Simulation summary

[SevenNet-l3i5 (machine-learned potential)] MgK2F4 in #139: lowest optical phonon at the zone centre (negative if imaginary) = 107.0 cm⁻¹
[revPBE] 2H-silicon carbide, +1.2% axial strain in the [0001] direction: energy relative to the unstrained cell = 2.370 meV/atom, uniaxial stress, positive in tension = 5.972 GPa
[PBEsol] sodium yttrium sulfide in #166, 1 GPa (remark: without LO-TO splitting): highest zone-center phonon frequency = 277 cm⁻¹ [measured: NaYS2 (R-3m) at ambient pressure: highest zone-centre phonon = 279 cm⁻¹ (powder, Raman)]
[PBEsol] WTiN2 in #187, at the lattice parameters of HfWN2 (remark: without LO-TO splitting): highest zone-center phonon frequency = 542 cm⁻¹
[GW (G0W0 from PBE)] ZnMgO2 in #156: calculated smallest direct gap = 3.516 eV [measured: ZnMgO2 (alloy, P63mc): band gap = 4.5 eV (film)]
[r2SCAN] B2 IrAl in Pm-3m (remark: doubtful): density of states within about 0.2 eV of the Fermi level = 0.239 states/eV per atom
[PBEsol] YPtSb in F-43m: lowest optical phonon at the zone centre (negative if imaginary) = 132.3 cm⁻¹, mean lattice thermal conductivity at 300 K = 5.302 W/(m K), mean lattice thermal conductivity at 300 K with a single isotope of each element = 5.324 W/(m K)
[PET-OMat-S (machine-learned potential)] In2GaAsSb2 in I-4m2: bulk modulus = 42 GPa